{"compound": "LaHfNbO6", "space_group": "P-31c, no. 163", "system": "biaxially strained by +0.5% in the (0001) plane", "method": "r2SCAN-L", "volume per atom [Å^3/atom]": 14.3}
{"compound": "hcp elemental iron", "method": "vdW-DF3-opt1", "volume per atom [Å^3/atom]": 9.8, "measured": "Fe (Im-3m): volume 11.78 Å³/atom (298 K, diffraction)"}